Simulation summary

Calculations on GeAs2S4 (R-3m) with r2SCAN with the gap of HSE06, with independent particles yield a film k at 193 nm of 1.84 and a n (film, λ = 193 nm) of 0.95.
With r²SCAN, we obtain for SrMgB₂O₅ (P2₁/c) a modulus of elasticity in shear of 39 GPa and an E of 101 GPa.
With r2SCAN, from the optical spectrum, we obtain for Sr2NiNbO6 (I4/m) a Drude plasma frequency of 1.78 eV.
With r²SCAN, we obtain for TaSbO₄ (P1̄) a formation energy from the elements of -2.38 eV atom⁻¹.
With r2SCAN+rVV10, we obtain for La₂Si₃O₉ (P6₃/m) a crystallographic density D_x of 4.23 g cm⁻³, a ΔE vs. competing phases of 56 meV per atom and a cohesive energy E_c of 6.83 eV atom⁻¹.
With HSE, we obtain for ScInS₃ (Cmc2₁) a formation energy from the elements of -1.39 eV atom⁻¹.
With r²SCAN, we obtain for Ba₂ZnS₃ (Pnma) a volume of 26.9 Å³ per atom. When it is measured, the volume is 26.74 Å³/atom (diffraction).
With HSE, we obtain for Ag₂MgSiO₄ (I4̄) a highest zone-centre vibrational wavenumber from HSE06, excluding the LO shift of 892 cm⁻¹, a HSE06 integrated intensity of the strongest infrared band of 1642 km/mol per formula unit, a total IR intensity per unit volume (HSE06) of 42.14 km/mol per Å³, a HSE06 IR intensity ratio I_max/ΣI of 37 % and a strongest IR-active phonon frequency from the HSE06 hybrid functional of 892 cm⁻¹.
With r²SCAN, we obtain for Dy₂Pt₂O₇ pyrochlore a BTE-calculated LTC along the a axis at room temperature using r2SCAN of 17.06 W m-1 K-1, a BTE-calculated b-direction phonon thermal conductivity κ_ph at room temperature in r2SCAN of 17.06 W m-1 K-1, a c-axis phonon thermal conductivity κ_ph at room temperature (Boltzmann transport equation, r²SCAN meta-GGA) of 17.06 W m-1 K-1, a phonon mean free path at which the normalized cumulative κ_L reaches 0.5 (BTE with r2SCAN, T = 300 K) of 201.8 nm, a r2SCAN-BTE orientationally averaged lattice thermal conductivity at room temperature in the isotopically pure limit of 17.14 W m-1 K-1 and a r2SCAN BTE 4ph share of heat-carrying phonon scattering at room temperature of 4.8 %.
Calculations on YRh3P (I4mm) with phonons alone in r2SCAN, at 300 K yield an electronic mean free path ℓ at room temperature of 7.0 nm and a phonon-limited electrical resistivity at room temperature of 26.56 μΩ-cm.
With perturbation theory (r2SCAN+U), we obtain for Cs₄ZnP₂ (R3̄m) an ε_∞ used in AMSET of 4.6.
With r2SCAN+rVV10, we obtain for RbPSe₃ (P3₁21) a volume of 29.7 Å³ per atom. As measured, RbPSe3 (P3121) has a volume of 29.22 Å³/atom (100 K, diffraction).